First-principles data

tetragonal CsYTi2O6 (P4/mmm) | MS2 | calculated band gap E_g: 1.85 eV
tetragonal BaCuHfO4 (I4mm) | AM05 | calculated band gap E_g: 0.00 eV
Na2PtH6 (Fm-3m), +3% biaxial strain in the (001) plane | GW (G0W0@PBE) | calculated band gap E_g: 5.73 eV
monoclinic ordered Ge0.5Si0.5O2 (C2), at 3 GPa | DFT-LDA | calculated band gap E_g: 4.73 eV
Al2PAs (R3m), +2.4% shear strain between [0001] and [1-100] | HSE06@PBE | calculated band gap E_g: 1.97 eV
In2Ga3AlN6 (Cm), -1.5% biaxial strain in the (001) plane | HSE06@PBE | calculated band gap E_g: 2.17 eV
WSSe (R3m) | HSE06@PBE | calculated band gap E_g: 1.25 eV [measured: WSSe (R3m): optical gap 1.77 eV (film, 1 layer, 295 K, micro-photoluminescence peak)]
CaH2GeO4 (I-42d), at 6 GPa | r2SCAN meta-GGA | calculated band gap E_g: 5.21 eV
monoclinic SnPbSeTe (Pm) | DFT-LDA (remark: doubtful: the gap is so narrow that the bands may be crossed or inverted) | calculated band gap E_g: 0.02 eV
tetragonal CoPdFe (I4mm) | DFT (PBE) | calculated band gap E_g: 0.00 eV
rhombohedral GaVC2 (R3m) | DFT-LDA | calculated band gap E_g: 0.54 eV
monoclinic ordered MoSe0.75Te1.25 (Pm), at 4 GPa | rev-vdW-DF2 | calculated band gap E_g: 0.00 eV
CoAl (C2/m), +1% biaxial strain in the (010) plane | DFT (PBE) | calculated band gap E_g: 0.00 eV [measured: unstrained CoAl (Pm-3m): band gap 0 eV (metallic, no gap)]
Ti3Co3Ge2Si (P-6), +0.75% biaxial strain in the (10-10) plane | WC | calculated band gap E_g: 0.00 eV
tetragonal ordered Sc3Ga0.5Al0.5C (P4/mmm) | DFT (PBE) | calculated band gap E_g: 0.00 eV
orthorhombic W5Co (Cmmm), at 7.5 GPa | RPBE | calculated band gap E_g: 0.00 eV
cubic niobium monoxide (Pm-3m) | DFT (PBE) | calculated band gap E_g: 0.00 eV [measured: band gap 0 eV (a metal, no gap)]
orthorhombic LiInSeTe (I212121) | GLLB-SC | calculated band gap E_g: 2.58 eV
NaCl-type strontium telluride | GW (G0W0@LDA) | calculated band gap E_g: 2.91 eV [measured: smallest direct gap 3.6 eV (optical spectroscopy)]
tetragonal niobium arsenide (I41md), +1.5% biaxial strain in the (100) plane | DFT (PBE) | calculated band gap E_g: 0.00 eV [measured: unstrained NbAs (I41md): band gap 0 eV (a metal, no gap)]
tetragonal Ti2PtAg (P4/mmm) | RPBE | calculated band gap E_g: 0.00 eV
orthorhombic ordered Hf0.25Zr0.25Ti0.5O2 (C222) | DFT (PBEsol) | calculated band gap E_g: 2.24 eV
orthorhombic LaGe2NbO6 (Amm2) | HSE06@PBE | calculated band gap E_g: 4.35 eV
orthorhombic ordered Hf0.25Zr0.75O2 (Cmmm) | GLLB-SC | calculated band gap E_g: 6.75 eV